{"formula": "Bi2O2(TeO3)", "sg": "P1, triclinic", "xc": "r2SCAN+rVV10", "formation energy [eV per atom]": -1.32}
{"formula": "YC", "sg": "I41/amd, tetragonal", "xc": "DFT-r2SCAN", "formation energy [eV per atom]": -0.37}
{"formula": "LiCaGa2", "sg": "Cmcm, orthorhombic", "xc": "r2SCAN+rVV10", "formation energy [eV per atom]": -0.43}
{"formula": "Y6Al2O", "sg": "Fm-3m, cubic", "xc": "DFT-r2SCAN", "formation energy [eV per atom]": -0.86}
{"formula": "Sc3SeS2", "sg": "Fddd, orthorhombic", "xc": "DFT-r2SCAN", "formation energy [eV per atom]": -2.01}
{"formula": "Li2Zr3Pt2AuIn3", "sg": "I-4m2", "xc": "HSEsol", "formation energy [eV per atom]": -0.84}
{"formula": "GeOsSe", "sg": "Pmn21, orthorhombic", "xc": "r2SCAN+rVV10", "formation energy [eV per atom]": -0.18}
{"formula": "Ba3Nb3W2O15", "sg": "P4/m, tetragonal", "xc": "optB86b-vdW", "formation energy [eV per atom]": -2.87}
{"formula": "Tb5Al3", "sg": "P63/mcm, hexagonal", "xc": "DFT-PBEsol", "formation energy [eV per atom]": -0.24}
{"formula": "MgZr2N3", "sg": "P-3m1, trigonal", "xc": "DFT-r2SCAN", "formation energy [eV per atom]": -1.71}
{"formula": "GaAlTeO6", "sg": "P42nm, tetragonal", "xc": "DFT-r2SCAN", "formation energy [eV per atom]": -2.02}
{"formula": "corundum-type Mg4Nb2O9", "xc": "DFT-HSE06", "formation energy [eV per atom]": -2.84, "experimental value": "formation enthalpy -4424 kJ/mol (powder, DSC heat of reaction of MgO with Nb2O5)"}
{"formula": "YMnCo4", "sg": "P-6m2", "xc": "DFT-r2SCAN", "formation energy [eV per atom]": -0.13}
{"formula": "PdTe2", "sg": "P-3m1", "xc": "optB86b-vdW", "formation energy [eV per atom]": -0.33, "experimental value": "formation enthalpy -75.75 kJ/mol (298.15 K, solution calorimetry)"}
{"formula": "Ca2CuZn2AsP2", "sg": "P63mc, hexagonal", "xc": "DFT-r2SCAN", "formation energy [eV per atom]": -0.89}
{"formula": "Ca5Ta4O15", "sg": "P-3c1, trigonal", "xc": "r2SCANh", "formation energy [eV per atom]": -3.28}
{"formula": "ordered Hf0.875Zr0.125O2", "sg": "P1, triclinic", "xc": "r2SCAN+rVV10", "formation energy [eV per atom]": -3.84}
{"formula": "HfMo2O8", "sg": "P-31c, trigonal", "xc": "r2SCAN+rVV10", "formation energy [eV per atom]": -2.56}
{"formula": "Ca4Pd", "sg": "I4/mmm", "xc": "DFT-r2SCAN", "formation energy [eV per atom]": -0.31}
{"formula": "Gd2CdO4", "sg": "Fd-3m, cubic", "xc": "DFT-r2SCAN", "formation energy [eV per atom]": -2.91}
{"formula": "PrNi2B2C", "sg": "I4/mmm", "xc": "DFT-r2SCAN", "formation energy [eV per atom]": -0.47}
{"formula": "MnZn3", "sg": "Pnma, orthorhombic", "xc": "DFT-r2SCAN", "formation energy [eV per atom]": -0.05}
{"formula": "SnSi2N2", "sg": "Cmc21, orthorhombic", "xc": "DFT-r2SCAN", "formation energy [eV per atom]": -0.72}
{"formula": "Cd2AsBr", "sg": "I-42d, tetragonal", "xc": "r2SCAN+rVV10", "formation energy [eV per atom]": -0.44}